Au2SbBi in P4/mmm by rev-vdW-DF2 -> cell volume per atom 24.6 Å³ per atom
MoReS2Se2 in Pm, ε_biax = +1.2% in the (001) plane by PBE+D3(BJ) -> cell volume per atom 18.8 Å³ per atom
PdNi7 in Pmmm, ε_biax = +1.5% in the (001) plane by SevenNet-0 (machine-learned potential) -> cell volume per atom 11.6 Å³ per atom
W2Mo5CrN8 in Pm by SevenNet-0 (machine-learned potential) -> cell volume per atom 10.1 Å³ per atom
Si5C4Sn in R3m, at 15 GPa by DFT (PBEsol) -> cell volume per atom 11.4 Å³ per atom
MgZnO2 in Cm by DFT (PBE) -> cell volume per atom 12.2 Å³ per atom
LiPbN in P42/mmc by DFT (PBE) -> cell volume per atom 17.6 Å³ per atom
α-titanium in P63/mmc by PET-MAD-S 1.6 (machine-learned potential) -> cell volume per atom 17.4 Å³ per atom [lab value: volume = 17.64 Å³/atom (diffraction)]